DFT results

DFT-LDA gives the neutral Cᵢ defect in monoclinic Hf₃Zr₄N₇ (C2/m) (42-atom cell, from the pure elements) (remark: doubtful: it includes the strain energy of another functional's geometry) a formation energy of 3.8 eV.
r2SCAN meta-GGA gives a (101) slab of tetragonal V₄MoMn₅ (P4/mmm) (11.2 Å film) a surface energy of 3.6 J/m².
r2SCAN meta-GGA gives the Cd_Ga defect in triclinic Ca₃Ag₃Ga (P-1) (1 in 4) a density of states within about 0.4 eV of the Fermi level of 0.544 states/eV per atom.
DFT (PBEsol) predicts that orthorhombic TaMo₅Pt₁₀ (Immm) has a bulk modulus of 288 GPa.
DFT-LDA predicts that tetragonal Sr₄Rh₂Au₂CN (I4/mmm) has a density of states within about 0.4 eV of the Fermi level of 0.326 states/eV per atom.
r2SCAN meta-GGA predicts that hexagonal Mg₃Rh₂NiIn₃ (P-62m) (remark: doubtful: the k-mesh, or the interpolation on it, may be too coarse) has a density of states within about 0.2 eV of the Fermi level of 0.379 states/eV per atom.
r2SCAN meta-GGA gives the neutral Cd_Te defect (site 2 of 3) in tetragonal Mg₂Cd₃HgTe₆ (P-4m2) (24-atom cell) a mean outward shift of the defect site's first shell of neighbours of 0.053 Å and a largest shift of a host atom of 0.085 Å.
HSE06+D3 gives a two-dimensional (2D) nanosheet of orthorhombic BiNO₄ (Aem2) (2 layers) a cleavage energy of 0.2 J/m².
HSE06 hybrid DFT gives the (100) surface of Sc2ZrAl5 (I4/mmm) (8.2 Å film) a calculated band gap of 0.0 eV.
r2SCAN meta-GGA predicts that the neutral V_Ca defect in orthorhombic CaPdNiAl₅ (Imm2) (32-atom cell) has a density of states within about 0.4 eV of the Fermi level of 0.374 states/eV per atom.
r2SCAN meta-GGA gives rhombohedral LaRuPd₂Al₄ (R-3m) a lattice constant a of 4.229 Å and a lattice constant c of 27.71 Å.
v2-sregTM predicts that the Bi_Sb defect in hexagonal La₃CSb (P6₃/mmc) (1 in 6) has a density of states within about 0.4 eV of the Fermi level of 0.819 states/eV per atom.
TASK predicts that the (11-20) surface of SrLaZn2Si2 (P-3m1) (8.4 Å film) has an ionization potential of 2.8 eV.
PBEsol+D3(BJ) gives the (11-20) surface of Ga3AlP3Sb (R3m) (9.9 Å film) an ionization potential of 4.8 eV.
SevenNet-l3i5 (machine-learned potential) gives tetragonal Mn₅Fe₂Ni₃ (P4/mmm) a bulk modulus of 179 GPa.
HISS gives the (11-20) surface of SrNiTeO6 (P312) (7.5 Å film) (remark: doubtful: the cells may be in different spin or electronic states, so their differences needn't come from the stated change) a calculated band gap of 2.8 eV.
MS-PBEl gives tetragonal ordered In₀.₅Ga₀.₅Ag₃ (P4/mmm) a reflectance at 589 nm of 86.12 %, an extinction coefficient at 589 nm of 4.209 and a refractive index at 193 nm of 1.103.
BLYP gives a (11-20) slab of rhombohedral Sc₄IrCoNi₂ (R-3m) (6.6 Å film) a density of states within about 0.2 eV of the Fermi level of 0.740 states/eV per atom.
DFT (PBEsol) predicts that a (11-20) slab of rhombohedral TiMoC (R3m) (4.5 Å film) has a surface energy of 3.3 J/m².
DFT (PBEsol) gives orthorhombic Li₅Sc₃ (Cmmm) a bulk modulus of 29 GPa.
BEEF-vdW predicts that the neutral V_Y defect in tetragonal YZnGa₂ (P4/mmm) (32-atom cell) has a density of states within about 0.4 eV of the Fermi level of 0.400 states/eV per atom.
r2SCAN meta-GGA gives the neutral Siᵢ defect in tetragonal YAg₂Si₂ (I4/mmm) (25-atom cell, from the pure elements) a formation energy of 3.5 eV.
DFT (PBEsol) gives triclinic ordered Sn₀.₅Ge₀.₅Se₂ (P1) a calculated band gap of 1.3 eV.
r2SCAN+rVV10 predicts that the neutral Sc_V defect in cubic ScVF₆ (Fm-3m) (32-atom cell) (remark: doubtful: the cells may be in different spin or electronic states, so their differences needn't come from the stated change) has a density of states within about 0.4 eV of the Fermi level of 0.306 states/eV per atom.
SOGGA predicts that a neutral Ba vacancy in Ba3Nb4O12 (Im-3m) (38-atom cell, from the pure elements) (remark: doubtful: it includes the strain energy of another functional's geometry) has a formation energy of 4.5 eV.
MACE-MPA-0 (machine-learned potential) gives the neutral V_Au defect (site 3 of 5) in tetragonal Au₁₂Ag₃Cu (P4/mmm) (32-atom cell, from the pure elements) a formation energy of 0.6 eV.
vdW-DF3-opt2 predicts that a (101) slab of tetragonal Ba₅Zn₄Ga (P4/mmm) (11.7 Å film) (remark: doubtful: it includes the strain energy of another functional's geometry) has a surface energy of 0.7 J/m².
r2SCAN meta-GGA gives hexagonal Hf₃Zr₃MnSn₂ (P-62m) a density of states within about 0.4 eV of the Fermi level of 0.931 states/eV per atom.
MS0 gives a neutral Ba vacancy in BaPd4SnP2 (P4/mmm) (32-atom cell, from the pure elements) (remark: doubtful: it includes the strain energy of another functional's geometry) a formation energy of 3.5 eV.
r2SCAN+rVV10 gives rhombohedral GeBi₂Te₄ (R-3m) a lattice constant a of 4.334 Å and a lattice constant c of 42.08 Å. As measured, it has a = 4.318, c = 41.217 Å (300 K, powder XRD).
PET-OMat-S (machine-learned potential) predicts that a (11-20) slab of trigonal SrMnTeO₆ (P312) (5.1 Å film) has a surface energy of 1.0 J/m².
PET-MAD-S 1.6+D3(BJ) (machine-learned potential) predicts that tetragonal SrYSe₂F (P4/nmm) has a shear modulus (Hill average) of 15.17 GPa, a Young's modulus (Hill average) of 41.72 GPa, an elastic constant C11 of 108.2 GPa, an elastic constant C12 of 37.71 GPa, an elastic constant C13 of 36.01 GPa and an elastic constant C33 of 74.97 GPa.